Simulation summary

PdPt4Ni3 (P4mm) by r²SCAN (remark: doubtful: it includes the strain energy of another functional's geometry) -> enthalpy of formation -0.07 eV atom⁻¹
LuGaO3 (C2/m) by r²SCAN (remark: doubtful: it includes the strain energy of another functional's geometry) -> enthalpy of formation -2.96 eV atom⁻¹
In2NP (P3m1) by r²SCAN (remark: doubtful: it includes the strain energy of another functional's geometry) -> enthalpy of formation -0.08 eV atom⁻¹
Ni3Cu3Sn2 (Pmm2) by GGA-PBEsol -> enthalpy of formation -0.11 eV atom⁻¹
Ir2NiCuAl8 (C222) by MACE-MPA-0 (machine-learned potential) -> enthalpy of formation -0.53 eV atom⁻¹
Nb2O5 (Pbam) by GGA-PBE -> enthalpy of formation -2.66 eV atom⁻¹; vs measured: Nb2O5 (phase not stated): formation enthalpy = -462.96 kcal/mol (298 K)
ScZn2 (I4/mmm) by LDA (remark: doubtful: it includes the strain energy of another functional's geometry) -> enthalpy of formation -0.28 eV atom⁻¹
LuScTi2O7 (C2/c) by GGA-PBEsol -> enthalpy of formation -3.34 eV atom⁻¹
Si8Ge7C (F-43m) by PET-OMat-S (machine-learned potential) -> enthalpy of formation 0.15 eV atom⁻¹
AuGa3 (Fm-3m) by r²SCAN+SOC (remark: doubtful: it includes the strain energy of another functional's geometry) -> enthalpy of formation 0.09 eV atom⁻¹
Ca2PbSnO6 (Pmm2) by GGA-PBEsol (remark: doubtful: it includes the strain energy of another functional's geometry) -> enthalpy of formation -1.92 eV atom⁻¹
Ba3HfZr2O9 (P4/mmm) by SevenNet-0 (machine-learned potential) -> enthalpy of formation -3.32 eV atom⁻¹
InGaZnO4 (R3m) by revPBE (remark: doubtful: it includes the strain energy of another functional's geometry) -> enthalpy of formation -1.51 eV atom⁻¹
SnSi2O6 (C222) by SCAN (remark: doubtful: it includes the strain energy of another functional's geometry) -> enthalpy of formation -2.49 eV atom⁻¹
CdSi2 (R-3m) by GGA-PBEsol -> enthalpy of formation 0.26 eV atom⁻¹
In6AlSb5As2 (R3m) by GGA-PBEsol -> enthalpy of formation -0.10 eV atom⁻¹
Li12Sc4SO11 (Amm2) by r²SCAN+rVV10 -> enthalpy of formation -2.33 eV atom⁻¹
ordered Ti0.5Hf0.5C (P6_3mc) by LDA -> enthalpy of formation -0.34 eV atom⁻¹
RuNi (P4/nmm) by PET-OMat-S (machine-learned potential) -> enthalpy of formation 0.11 eV atom⁻¹
SrSeO4 (F-43m) by GGA-PBEsol -> enthalpy of formation -1.41 eV atom⁻¹; vs measured: SrSeO4 (P21/c): formation enthalpy = -1152.7 kJ/mol, or -1.9912 eV/atom (single crystal, 298.15 K, derived via ionic enthalpies, possible systematic error, solution calorimetry and solubility)
α-Si3N4 by TPSS (remark: doubtful: it includes the strain energy of another functional's geometry) -> enthalpy of formation -1.17 eV atom⁻¹; vs measured: formation enthalpy = -828.7 kJ/mol (powder, 298.15 K, fluorine combustion calorimetry)
CdHg2Te3 (C222) by GGA-PBEsol (remark: doubtful: it includes the strain energy of another functional's geometry) -> enthalpy of formation -0.20 eV atom⁻¹
ordered Mg0.5Zn0.5S0.75Se0.25 (P1), P1 order with 50% unlike pairs by GGA-PBE (remark: doubtful: it relaxed to a cell whose proportions differ from the given one's by over 8%) -> enthalpy of formation -1.07 eV atom⁻¹
SnSSe (P2/m) by LDA -> enthalpy of formation -0.42 eV atom⁻¹